DFT results

FePS3 (C2/m) | revPBE | heat of formation: -0.2 eV atom⁻¹
CuAl2-type iron digermanide | HSE06 | heat of formation: 0.1 eV atom⁻¹
CdEuGeSe4 (Ama2) | BLYP | heat of formation: -0.9 eV atom⁻¹
Mg2Si (Fm-3m) | vdW-DF2 | heat of formation: -0.2 eV atom⁻¹ [experiment: formation enthalpy = -63.59 kJ/mol, or -0.2197 eV/atom (cubic)]
alpha-ditantalum carbide | PBE+D3 | heat of formation: -0.6 eV atom⁻¹ [experiment: formation enthalpy = -200.4 kJ/mol, or -0.6924 eV/atom (powder, 298 K, torsion-effusion CO equilibrium pressures at 1740-1900 K)]
monoclinic thorium dicarbide | vdW-DF-cx | heat of formation: -0.3 eV atom⁻¹ [experiment: formation enthalpy = -117.2 kJ/mol (monoclinic, 298 K)]
Magnéli phase tetravanadium heptoxide | rev-vdW-DF2 | heat of formation: -2.5 eV atom⁻¹ [experiment: formation enthalpy = -635 kcal/mol (298 K)]
AlB2-type hafnium diboride | BEEF-vdW, with its ensemble's spread | heat of formation: -1.0 eV atom⁻¹ [experiment: formation enthalpy = -80 kcal/mol (298 K)]
Cr2N (P-31m) | LDA | heat of formation: -0.7 eV atom⁻¹ [experiment: formation enthalpy = -125.52 kJ/mol (single crystal, 298.15 K, adopted from combustion calorimetry and nitrogen equilibrium pressures)]
monoclinic boron trisulfide | HSE06+D3 | heat of formation: -0.4 eV atom⁻¹ [experiment: formation enthalpy = -60.3 kcal/mol (298.15 K, crystalline)]
sillenite TiBi12O20 | HSEsol | heat of formation: -1.4 eV atom⁻¹
Ru2TiGe (Fm-3m) | r²SCAN | heat of formation: -0.8 eV atom⁻¹
Bi2Cs3I6Cl3 (P-3m1) | RPBE (remark: it relaxed far from the starting structure) | heat of formation: -1.1 eV atom⁻¹
IrGe (Pnma) | HSE06 | heat of formation: -0.5 eV atom⁻¹ [experiment: formation enthalpy = -0.3431 eV/atom (direct synthesis calorimetry)]
tetragonal bismuth(III) oxychloride | optB88-vdW | heat of formation: -1.5 eV atom⁻¹ [experiment: formation enthalpy = -366.9 kJ/mol, or -1.268 eV/atom (tetragonal, 298 K)]
AuBe5-type Ni5Zr | RPBE | heat of formation: -0.3 eV atom⁻¹ [experiment: formation enthalpy = -209.9 kJ/mol (powder, calorimetry)]